Computed values

HISS run on C12H12N2Te2 (No. 2) finished: calculated lowest direct bandgap = 2.411 eV
SevenNet-l3i5 (machine-learned potential) run on MgGeTeO6 (P312) finished: Voigt–Reuss–Hill shear modulus = 61.18 GPa, Hill-averaged Young's modulus = 155.4 GPa, elastic tensor component C11 = 263.9 GPa, elastic tensor component C12 = 110.7 GPa, elastic tensor component C13 = 46.92 GPa, elastic tensor component C33 = 145.7 GPa
r²SCAN run on BaCuFeLuO5 (No. 99), +1.5% uniaxial strain along [110] (remark: not the ground state) finished: lattice constant a = 3.872 Å, lattice parameter c = 7.659 Å, theoretical density = 7.399 g/cm^3, mean nearest-neighbour distance = 2.067 Å, shortest Cu–neighbor distance in the first coordination shell = 1.944 Å, maximum first-shell Cu–neighbour separation r_max = 1.944 Å; vs experiment: unstrained BaCuFeLuO5 (P4mm): a = 3.857, c = 7.646 Å (powder XRD)
r2SCAN+SOC run on Co4SnU (No. 216), +1% uniaxial strain along [111] finished: density of electronic states g(E) within roughly 0.2 eV on either side of the Fermi level = 1.088 states/eV per atom
HSE06 run on MnNiRhTa (No. 119), +0.75% uniaxial strain along [001] (remark: doubtful: it relaxed to a cell whose proportions differ from the given one's by over 8%) finished: density of electronic states g(E) within roughly 0.4 eV on either side of the Fermi level = 0.330 states/eV per atom, largest local magnetic moment (spin contribution) = 4.255 μ_B, E(ε) − E(0) = 0.477 meV/atom, uniaxial normal stress (compression negative) = 1.522 GPa
r²SCAN run on Sc4NiPt3Cu4Sn4 (P-43m), +2% biaxial strain in the (001) plane finished: theoretical density = 9.621 g/cm^3, mean nearest-neighbour distance = 2.761 Å, shortest Sc–neighbor distance in the first coordination shell = 2.769 Å, maximum first-shell Sc–neighbour separation r_max = 3.347 Å, ε⊥ (normal to the (001) plane) = -3.375 %
r²SCAN run on Sn4Ge5Si5 (R3m), +1% biaxial strain in the (0001) plane finished: average volume per atom = 25.5 Å^3/atom
LAK run on MnNi3S4 (P-43m) finished: E_f = -0.47 eV per atom
rVV10 run on C2H6O6 (No. 14), at 1.5 GPa (remark: doubtful) finished: electron effective mass m* = 3.98 mₑ
r²SCAN run on NiNb2O6 (P42/mnm) finished: average volume per atom = 11.3 Å^3/atom; vs experiment: NiNb2O6 (Pbcn): volume 11.16 Å³/atom (diffraction)
r²SCAN run on IrSb (No. 216) finished: calculated Eg = 0.00 eV
r²SCAN run on NiFe6Ge6 (Immm) finished: E_f = 0.03 eV per atom